When Ca2LaBiO6 (space group R-3) is calculated with r²SCAN, the calculated min. direct gap is 3.15 eV and the calculated band gap with SOC is 2.90 eV.
We ran HSE on Pr6Si4S17 (space group P-1) (remark: 4f levels left out) and found that its calculated min. direct gap is 3.50 eV.
We ran r2SCAN+rVV10 on C12H14N2O4SZn (space group P-1) and found that its calculated min. direct gap is 2.33 eV.
When SnAuPSe3 (space group P-1, No. 2) is calculated with HSE, the calculated min. direct gap is 1.48 eV, the calculated band gap with SOC is 1.07 eV and the calculated spin-orbit-corrected direct band-gap energy is 1.43 eV.
We ran r²SCAN on CuGaF5 (space group Immm) and found that its calculated min. direct gap is 1.47 eV.
When LaSrLiTeO6 (space group F-43m, No. 216) is calculated with HSE, the calculated min. direct gap is 5.54 eV, the calculated band gap with SOC is 5.54 eV and the calculated spin-orbit-corrected direct band-gap energy is 5.54 eV.
We ran HSE on C4H20MnN4Te2 (space group C2/c, No. 15) and found that its calculated min. direct gap is 2.39 eV and its calculated band gap with SOC is 2.27 eV.
We ran HSE on Y2GeS5 (space group P2_1/c, No. 14) and found that its calculated min. direct gap is 3.01 eV and its calculated band gap with SOC is 2.86 eV.
When Sn2Pd2NbSc (space group Pmn2_1, No. 31) is calculated with r²SCAN, the calculated min. direct gap is 0.58 eV and the calculated band gap with SOC is 0.40 eV.
When NdNaTe2 (space group R-3m, No. 166) is calculated with HSE (remark: 4f levels left out), the calculated min. direct gap is 2.74 eV, the calculated band gap with SOC is 1.42 eV and the calculated spin-orbit-corrected direct band-gap energy is 2.49 eV.
When Cs3TmF6 (space group P-1) is calculated with HSE (remark: 4f levels left out), the calculated min. direct gap is 8.31 eV.
We ran HSE on CeLi2Cs2O4 (space group C2/m, No. 12) and found that its calculated min. direct gap is 4.14 eV and its calculated band gap with SOC is 4.03 eV.
When Cs3YSb2Te6 (space group C2/m) is calculated with r2SCAN+rVV10, the calculated min. direct gap is 1.68 eV and the calculated band gap with SOC is 1.45 eV.
Experimentally, Li6PS5I (F-43m) has a band gap of 3.91 eV (powder, UV-vis diffuse reflectance). We ran HSE on Li6PS5I (space group Cc) and found that its calculated min. direct gap is 3.42 eV, its calculated band gap with SOC is 3.31 eV and its calculated spin-orbit-corrected direct band-gap energy is 3.31 eV.
When UAg3I2Br6 (space group C2/m, No. 12) is calculated with r2SCAN+U, the calculated min. direct gap is 0.69 eV and the calculated band gap with SOC is 0.54 eV.
We ran HSE on In2ZnF4 (space group I4/mmm, No. 139) and found that its calculated min. direct gap is 3.53 eV and its calculated band gap with SOC is 3.40 eV.
We ran HSE on KPSeS2 (space group Immm, No. 71) and found that its calculated min. direct gap is 2.24 eV and its calculated band gap with SOC is 2.19 eV.
When RbCdP (space group P63/mmc) is calculated with HSE, the calculated min. direct gap is 1.01 eV and the calculated band gap with SOC is 0.99 eV.
In the lab, In2O3 (Ia-3) shows a band gap of 2.89 eV. We ran r²SCAN on In2O3 (diindium trioxide) (space group R-3, No. 148) and found that its calculated min. direct gap is 1.83 eV.
We ran HSE on Ti4O3F9 (space group C2, No. 5) and found that its calculated min. direct gap is 0.96 eV.
When In2NiBiS6 (space group P2_1/m, No. 11) is calculated with HSE, the calculated min. direct gap is 1.15 eV and the calculated band gap with SOC is 1.12 eV.
When Na2GaTiCl6 (space group P1) is calculated with HSE, the calculated min. direct gap is 2.52 eV.
When HgGa4As4Se (space group R3m) is calculated with GW (G0W0 from r2SCAN), the calculated min. direct gap is 0.99 eV, the Z(VBM) is 0.75, the quasiparticle weight at the conduction band minimum is 0.77, the calculated band gap with SOC is 0.88 eV and the calculated spin-orbit-corrected direct band-gap energy is 0.88 eV.
When K4BiH (space group Cmcm) is calculated with r2SCAN+rVV10, the calculated min. direct gap is 1.30 eV and the calculated band gap with SOC is 1.01 eV.
When KRbCsI3 (space group P2_1/m, No. 11) is calculated with r2SCAN+rVV10, the calculated min. direct gap is 4.02 eV and the calculated band gap with SOC is 3.80 eV.
When CrSrF5 (space group C2/c, No. 15) is calculated with HSE, the calculated min. direct gap is 5.07 eV.
We ran HSE on MnCuF6 (space group R-3, No. 148) and found that its calculated min. direct gap is 3.30 eV.
We ran r²SCAN on CrSrSeO6 (space group C2, No. 5) and found that its calculated min. direct gap is 0.97 eV.
We ran HSE on C7H14CuN4S2 (space group P2_1, No. 4) and found that its calculated min. direct gap is 3.14 eV.
When Mn3Tl2CsCl9 (space group R-3m, No. 166) is calculated with HSE, the calculated min. direct gap is 4.69 eV and the calculated band gap with SOC is 4.32 eV.
When FeCl2·2H2O (space group C2/m) is calculated with HSE, the calculated min. direct gap is 3.92 eV.
We ran HSE on Li4Ge3SiO10 (space group P1, No. 1) and found that its calculated min. direct gap is 5.79 eV and its calculated band gap with SOC is 5.79 eV.